crystal & symmetry & functional & remark & E_f [eV/atom] & lab value \\
\hline
TiWPt2Si2 & P21/m & DFT (r2SCAN) & - & -0.68 & - \\
Sr2AgO2I & R-3m & hybrid DFT (HSE06) & doubtful: it includes the strain energy of another functional's geometry & -1.96 & - \\
RbAsCl4 & C2 & SevenNet-l3i5 (machine-learned potential) & doubtful: it relaxed to a cell whose proportions differ from the given one's by over 8% & -1.18 & - \\
VPt2 & I41/amd & DFT (r2SCAN) & doubtful: it includes the strain energy of another functional's geometry & -0.52 & VPt2 (Immm): formation enthalpy = -111.6 kJ/mol (direct synthesis calorimetry at 1473 K) \\
Mg2Cd5Te7 & R3m & PET-MAD-S 1.6 (machine-learned potential) & - & -0.73 & - \\
Rh2AuGe & Fm-3m & SevenNet-0 (machine-learned potential) & - & -0.18 & - \\
TiCu6Al & Pmm2 & r2SCAN-L & - & -0.10 & - \\
NbTi2O6 & P42/mnm & DFT (r2SCAN) & - & -3.19 & - \\
Ti3Fe2Co & Cm & DFT-PBEsol & - & -0.23 & - \\
Sr5N2Se2 & C2/m & MACE-MPA-0 (machine-learned potential) & - & -1.15 & - \\
Sr2Pt2SiGe5 & Amm2 & MACE-MPA-0 (machine-learned potential) & - & -0.63 & - \\
Li2MgTiS4 & I-4 & hybrid DFT (HSE06) & - & -1.45 & - \\
HfSnPtS6 & P-31m & r2SCAN+rVV10 & - & -0.97 & - \\
Cu2CdSnTe4 & P1 & hybrid DFT (HSE06) & doubtful: it includes the strain energy of another functional's geometry & -0.27 & - \\
MgHg3S2Se2 & R3m & hybrid DFT (HSE06) & doubtful: it includes the strain energy of another functional's geometry & -0.54 & - \\
AuIn & P21/m & BLYP & doubtful: it includes the strain energy of another functional's geometry & -0.13 & AuIn (phase not stated): formation enthalpy = -10.8 kcal/mol (298.15 K) \\